Calculations on alpha-Rb2Te in Pnma with r2SCAN+D3(BJ)-ATM yield a volume of 45.3 Å3/atom.
Calculations on IrCo₃Ni in Cm with HSEsol yield a volume of 12.2 Å3/atom.
Calculations on BaPtGa₃ in I4mm with PET-MAD-S 1.6 (machine-learned potential) yield a volume of 21.9 Å3/atom.
With HISS, we obtain for HfVZrCrN₄ in Pmm2 a volume of 10.6 Å3/atom.
With DFT (PBEsol), we obtain for Pd₃PtNi₄Sn₈ in I4mm a volume of 17.6 Å3/atom.
As measured, Be2C (Fm-3m) has a volume of 6.77 Å³/atom (diffraction). With DFT (PBEsol), we obtain for antifluorite Be₂C a volume of 6.7 Å3/atom.
With DFT (PBEsol), we obtain for Co₂Pd₂Ni₃ in R3m a volume of 11.8 Å3/atom.
Calculations on Cu₂AlBS₄ in I-4 with DFT (PBEsol) yield a volume of 15.8 Å3/atom.
Calculations on Au₉Sn in C2/m with SevenNet-l3i5 (machine-learned potential) yield a volume of 18.8 Å3/atom.
With hybrid DFT (HSE06), we obtain for Ba₃As₂Sb in P-62m a volume of 38.5 Å3/atom.
Calculations on HfV₂Mo₃Si₃ in Amm2 with DFT (PBEsol) yield a volume of 14.6 Å3/atom.
With DFT (r2SCAN), we obtain for Al₂C in P6₃/mmc a volume of 13.1 Å3/atom.
Calculations on VFe2Zn3 in P4/mmm with hybrid DFT (HSE06) yield a volume of 13.5 Å3/atom.
With MACE-MPA-0 (machine-learned potential), we obtain for Mg₆Tl₃InGa₆ in C2 a volume of 22.2 Å3/atom.
Calculations on ScGaIn₆Al₂N₁₀ in C2 with DFT (r2SCAN) yield a volume of 13.9 Å3/atom.
When CdCN2 (R-3m) is measured, the volume is 13.10 Å³/atom (diffraction). Calculations on CdCN₂ in R-3m with r2SCAN+D3(BJ) yield a volume of 13.1 Å3/atom.